DFT results

Q: What does r²SCAN0+SOC give for InGaAl₄N₃P₃ [No. 8]?
A: The volume is 15.6 Å³ per atom.

Q: What does PBEsol give for Si2CGe [Fmm2]?
A: The volume is 16.3 Å³ per atom.

Q: What does LDA give for hexagonal molybdenum phosphide?
A: The volume is 14.0 Å³ per atom.
In the lab, it shows a volume of 14.35 Å³/atom (diffraction).

Task: estimate the r²SCAN+D3(BJ)+SOC result for ordered Si₀.₅Sn₀.₅ [No. 186] (-0.5% biaxial strain parallel to (0001)).
Answer: volume 26.6 Å³ per atom

Q: What does r2SCAN give for Mg₂Cd₄S₅Se [No. 25]?
A: The volume is 20.0 Å³ per atom.

Q: What does r²SCAN+rVV10 give for Mo₂Sn₂PtS₁₀ [No. 164]?
A: The volume is 20.1 Å³ per atom.

Q: What does HSE06 give for Ta₃P₅ [No. 63] (+1.5% biaxial strain parallel to (010))?
A: The volume is 18.8 Å³ per atom.

Task: estimate the r2SCAN result for AgAl [No. 6].
Answer: volume 16.4 Å³ per atom
In the lab, AgAl (R-3m) shows a volume of 17.18 Å³/atom (diffraction).

Task: estimate the rev-vdW-DF2 result for PtSSe [No. 12].
Answer: volume 21.6 Å³ per atom

Task: estimate the HSE06 result for indium [No. 139].
Answer: volume 26.6 Å³ per atom
In the lab, it shows a volume of 26.14 Å³/atom (diffraction).

Q: What does PBEsol give for Ca₂DyO₃ [No. 164]?
A: The volume is 13.6 Å³ per atom.

Task: estimate the PBEsol+D3(BJ) result for BiSeCl [R3m].
Answer: volume 27.7 Å³ per atom

Task: estimate the PBEsol result for stannite copper cadmium tin selenide [No. 121].
Answer: volume 24.0 Å³ per atom
As measured, it has a volume of 24.26 Å³/atom (diffraction).

Task: estimate the PBEsol result for Ga3BNP3 [Amm2].
Answer: volume 15.5 Å³ per atom

Q: What does r2SCAN give for PbGe₄Si [No. 156]?
A: The volume is 25.1 Å³ per atom.

Task: estimate the r²SCAN+rVV10 result for NbMo3 [Fm-3m].
Answer: volume 16.1 Å³ per atom

Task: estimate the HSE06 result for TaMnCoGa [No. 216].
Answer: volume 12.7 Å³ per atom

Q: What does PBEsol give for Ti₆Sn₂O [No. 164]?
A: The volume is 15.6 Å³ per atom.

Q: What does r2SCAN give for CaLaAl₂Si₂ [No. 164]?
A: The volume is 22.7 Å³ per atom.

Q: What does PET-OMat-S (machine-learned potential) give for ordered ScP₀.₂₅Sb₀.₇₅ [No. 65]?
A: The volume is 23.8 Å³ per atom.

Q: What does BLYP give for K₃InCl₆ [No. 148]?
A: The volume is 34.1 Å³ per atom.
Measurements on K3InCl6 (P21/c) find a volume of 27.65 Å³/atom (295 K, diffraction).

Q: What does vdW-DF2 give for TiPtSe₃Te [No. 156]?
A: The volume is 26.4 Å³ per atom.

Q: What does vdW-DF2 give for ordered In₀.₅Al₀.₅MoO₄ [No. 164]?
A: The volume is 17.3 Å³ per atom.

Q: What does Stillinger-Weber (force field) give for cinnabar-type cadmium telluride?
A: The volume is 32.5 Å³ per atom.
Experimentally, CdTe (F-43m) has a volume of 34.01 Å³/atom (diffraction).

Task: estimate the HSE06 result for Zr₃W₂ [No. 139].
Answer: volume 19.9 Å³ per atom

Q: What does rVV10 give for TlTeH [No. 2]?
A: The volume is 29.7 Å³ per atom.

Task: estimate the r2SCAN result for Fe₄Cu₅ [No. 139].
Answer: volume 11.8 Å³ per atom

Task: estimate the r2SCAN result for rock-salt sodium bromide (uniaxially strained by +2% along [110]).
Answer: volume 26.3 Å³ per atom
As measured, unstrained NaBr (Fm-3m) has a volume of 26.65 Å³/atom (305 K, diffraction).

Task: estimate the PET-OMAD-S+D3(BJ) (machine-learned potential) result for CdTiSO₆ [No. 149].
Answer: volume 10.6 Å³ per atom

Q: What does r2SCAN give for TiNbNi₂Zn₂ [No. 164] (5 GPa)?
A: The volume is 13.0 Å³ per atom.

Q: What does PET-OMAD-S (machine-learned potential) give for Ba₂NI [No. 166]?
A: The volume is 30.7 Å³ per atom.

Task: estimate the PBEsol result for SrNiCu₂ [No. 160].
Answer: volume 18.6 Å³ per atom